{"formula": "tetragonal Ag1 Se2 Y1", "sg": "P-421m", "xc": "DFT (PBEsol)", "atomic volume [Å³ per atom]": 23.5}
{"formula": "Ge5Si3", "sg": "Pm", "case": "+2.4% biaxial strain in the (001) plane", "xc": "r2SCAN meta-GGA", "atomic volume [Å³ per atom]": 22.5}
{"formula": "As2SSe2", "sg": "C2/m", "xc": "r2SCAN+D3(BJ)", "atomic volume [Å³ per atom]": 23.6}
{"formula": "hexagonal N5 Ti1 W4", "sg": "P-6m2", "xc": "MACE-MPA-0 (machine-learned potential)", "atomic volume [Å³ per atom]": 9.8}
{"formula": "Sr2PdPtSb2", "sg": "Pc", "xc": "MACE-MPA-0 (machine-learned potential)", "atomic volume [Å³ per atom]": 27.6}
{"formula": "stannite CuZn2InS4", "sg": "I-42m", "xc": "AM05", "atomic volume [Å³ per atom]": 20.1}
{"formula": "TiNbGe2As2", "sg": "P4mm", "xc": "HISS", "atomic volume [Å³ per atom]": 16.3}
{"formula": "orthorhombic S", "sg": "C2221", "case": "-1.5% biaxial strain in the (001) plane", "xc": "r2SCAN+D3(BJ)", "atomic volume [Å³ per atom]": 24.2, "measured": "unstrained S (Fddd): volume 25.78 Å³/atom (diffraction)"}
{"formula": "hexagonal Al3 Pd2 Sr1", "sg": "P6/mmm", "xc": "HISS", "atomic volume [Å³ per atom]": 18.9}
{"formula": "LaZnSbN", "sg": "R3m", "xc": "r2SCAN meta-GGA", "atomic volume [Å³ per atom]": 23.1}
{"formula": "tetragonal B2 N1 P1", "sg": "I-42d", "case": "+2% uniaxial strain along [100]", "xc": "vdW-DF-cx", "atomic volume [Å³ per atom]": 8.8}
{"formula": "tetragonal S1 Se2 Te1 Zn4", "sg": "I-42m", "case": "-3% uniaxial strain along [001]", "xc": "r2SCAN0+SOC", "atomic volume [Å³ per atom]": 23.0}
{"formula": "rhombohedral Li1 N1 O3", "sg": "R-3c", "xc": "r2SCAN meta-GGA", "atomic volume [Å³ per atom]": 9.4}
{"formula": "hexagonal Cu2 Te1 Y2", "sg": "P-6m2", "xc": "HSE06 hybrid DFT", "atomic volume [Å³ per atom]": 23.4}
{"formula": "orthorhombic Hf1 Nb8 Ti1", "sg": "Cmmm", "case": "+4.5% biaxial strain in the (010) plane", "xc": "r2SCAN meta-GGA", "atomic volume [Å³ per atom]": 18.7}
{"formula": "Fe2CoPtNi2", "sg": "P4mm", "case": "-0.8% biaxial strain in the (110) plane", "xc": "PET-OMat-S (machine-learned potential)", "atomic volume [Å³ per atom]": 12.0}